{"compound": "GeLi2PbTe4", "space_group": "#82", "method": "PBE+D3(BJ)", "remark": "without LO-TO splitting", "highest optical phonon frequency at Γ [cm^-1]": 360}
{"compound": "NiPS3", "space_group": "#12", "system": "+1% biaxial strain in the (001) plane, other dimensions held", "experiment": "unstrained NiPS3 (monoclinic layered honeycomb, C2/m): ordered moment = 1.05 μB (for Ni, quoted from earlier experiment)", "method": "rev-vdW-DF2", "hole effective mass (harmonic mean over directions) [mₑ]": 0.791, "largest local magnetic moment (spin contribution) [μ_B]": 1.050, "strain energy [meV atom⁻¹]": 1.826, "average in-plane stress (tensile positive) [GPa]": 1.770}
{"compound": "Cl6InK3", "space_group": "#225", "system": "at 4.5 GPa", "method": "r²SCAN", "calculated smallest direct gap [eV]": 5.037}
{"compound": "I2Li4O", "system": "free-standing 2D crystal", "method": "PBEsol", "electron affinity χ [eV]": 1.56}
{"compound": "cubic HfO2", "space_group": "#225", "experiment": "HfO2 (monoclinic, P21/c): smallest direct gap = 5.61 eV (powder, 300 K, diffuse reflectance)", "method": "r²SCAN", "calculated smallest direct gap [eV]": 4.359}
{"compound": "IrRu3", "space_group": "#25", "system": "+1.5% biaxial strain in the (010) plane", "method": "PBEsol", "density of states within about 0.2 eV of the Fermi energy [states/eV per atom]": 0.803, "Fermi-surface average of vF [10⁵ m/s]": 5.814, "strain energy [meV atom⁻¹]": 13.60, "average in-plane stress (tensile positive) [GPa]": 10.43}
{"compound": "Na2S", "space_group": "#194", "system": "at 4 GPa", "experiment": "Na2S (Fm-3m) at ambient pressure: volume = 23.39 Å³/atom (diffraction)", "method": "PBEsol+D3(BJ)", "cell volume per atom [Å³/atom]": 16.8}
{"compound": "OOsSn", "space_group": "#31", "method": "PBEsol", "cell volume per atom [Å³/atom]": 15.6}
{"compound": "TiW", "space_group": "#221", "system": "+2.4% uniaxial strain along [111]", "method": "EAM (force field)", "cell volume per atom [Å³/atom]": 16.7}
{"compound": "Ga4TeSe2S", "space_group": "P3m1", "system": "-4.5% biaxial strain in the (0001) plane", "method": "LDA (VWN)", "remark": "doubtful: the gap is so narrow that the bands may be crossed or inverted", "calculated smallest direct gap [eV]": 0.339}
{"compound": "tetragonal CaTiO3", "space_group": "I4/mcm", "system": "+2.25% uniaxial strain along [100]", "experiment": "unstrained CaTiO3 (I4/mcm): volume = 11.76 Å³/atom (298 K, diffraction)", "method": "PET-MAD-S 1.6 (machine-learned potential)", "cell volume per atom [Å³/atom]": 11.3}
{"compound": "Nb3Co3Ge2Si", "space_group": "P-6", "method": "PBEsol", "calculated density [g/cm3]": 8.529, "avg. NN distance rNN [angstrom]": 2.438, "a-axis length [angstrom]": 6.206, "c-axis lattice parameter [angstrom]": 3.671, "average Nb-site bond length (7 nearest neighbors) [angstrom]": 2.652}